{"compound": "trigonal Fe₇Al₂", "space_group": "P-3m1", "method": "r2SCAN+rVV10", "magnetic moment [μB per atom]": 1.90}
{"compound": "orthorhombic tridymite (silica)", "space_group": "C222₁", "system": "-2% [001] uniaxial strain", "method": "DFT (r2SCAN)", "mean atomic volume [Å3/atom]": 14.6, "observed": "unstrained SiO2 (C2221): volume = 15.08 Å³/atom (diffraction)"}
{"compound": "YAgSSe", "space_group": "Cmm2", "method": "DFT-PBEsol", "remark": "doubtful", "average high-frequency dielectric constant": 9.067, "mean long-wavelength refractive index": 3.011}
{"compound": "Ba3Au2Zn2As4", "space_group": "P-3m1", "method": "BEEF-vdW", "B0 [GPa]": 46}